First-principles data

TaTi₃CN₃ in #187 by HSE06 hybrid DFT => volume 11.5 Å^3/atom
Bi₂STeCl₂ in #156 by HSE06+D3 => computed smallest valence-to-conduction band gap at the same k-point 1.704 eV
Ba₄ZnCdAs₄ in #8 by PET-OMat-S (machine-learned potential) (remark: doubtful: this method may have relaxed the cell to another structure than the given one) => formation energy -0.92 eV/atom
Zr₂TiAg in #123 by HSE06 hybrid DFT => formation energy -0.04 eV/atom
SnPbGe2 in Pmc21, +1.6% biaxial strain in the (001) plane by HSE06 hybrid DFT => volume 31.0 Å^3/atom
TaNbIn in #107 by r2SCAN meta-GGA => volumetric mass density 11.18 g/cm3, average nearest-neighbor distance 2.867 Å, lattice parameter a 3.493 Å, unit cell dimension c 9.462 Å, average nearest-neighbor distance at the 10-coordinate In site 3.007 Å
wurtzite InAs in #186, uniaxial [0001] strain of +0.8% by LAK => strain-induced change in total energy 0.600 meV per atom, uniaxial tensile stress (negative in compression) 0.873 GPa
α-V2O5 in Pmmn, +1.5% biaxial strain in the (100) plane by HSE06 hybrid DFT => computed smallest valence-to-conduction band gap at the same k-point 3.769 eV [lab value: unstrained V2O5 (Pmmn): smallest direct gap 2.3 eV (powder, diffuse reflectance)]
HfZrCu₂ in #99 by DFT-LDA => volume 16.1 Å^3/atom
Ti₅VNiPd in #25 by r2SCAN meta-GGA => mean density of states in a window of roughly ±0.2 eV centred on EF 1.040 states/eV per atom
Sc₂InGa₂N₅ in #12 by r2SCAN meta-GGA => formation energy -0.88 eV/atom
MgSc₂Hf in #65 by r²SCAN+D3(BJ) => volume 22.9 Å^3/atom
SrAg₂Zn in #160 by GGA-PBEsol => Debye temperature ΘD from the average sound velocity 186.7 K
zinc-blende InP by TPSS => volume 26.3 Å^3/atom [lab value: volume 25.27 Å³/atom (diffraction)]
Pb3CdSnS5 in R3m by PET-OMat-S (machine-learned potential) => formation energy -0.51 eV/atom
HfZrSe₂Te₂ in #8, (100) biaxial strain, ε∥ = +3%, ε⊥ = 0 by optB86b-vdW (remark: doubtful: the gap is so narrow that the bands may be crossed or inverted) => computed smallest valence-to-conduction band gap at the same k-point 0.119 eV
ZrCuGa₂ in #123, pressure: 1.5 GPa by HSE06 hybrid DFT => computed band-gap energy 0.00 eV
Ga5In3Sb8 in P3m1 by r²SCAN+rVV10 => formation energy -0.17 eV/atom
Hf2CGe in R3m by HSE06 hybrid DFT => mean density of states in a window of roughly ±0.2 eV centred on EF 0.336 states/eV per atom, average Fermi velocity 7.063 10⁵ m/s
HfZrPd₂ in #47 by GGA-PBEsol (remark: without LO-TO splitting) => highest-frequency Γ mode without LO–TO splitting 168 cm^-1
SrHgF₄ in #129, 2/2 SL by HLE17 => average electron effective mass 0.77 m_e
YCu₃Ga₂ in #65, in the YCu₃Al₂ lattice by r2SCAN meta-GGA => electrical resistivity at 300 K 12.4 μΩ cm
MgHfPtZn in #216, pressure: 5 GPa by GGA-PBEsol => volume 16.0 Å^3/atom
antifluorite Mg₂Si by r2SCAN meta-GGA => lattice parameter a 6.328 Å, volumetric mass density 2.011 g/cm3, average nearest-neighbor distance 2.740 Å, minimum first-shell distance around Si 2.740 Å, longest Si bond length in the first coordination shell 2.740 Å [lab value: a = 6.39 Å (fluorite, X-ray powder diffraction), density 1.99 g/cm³ (300 K)]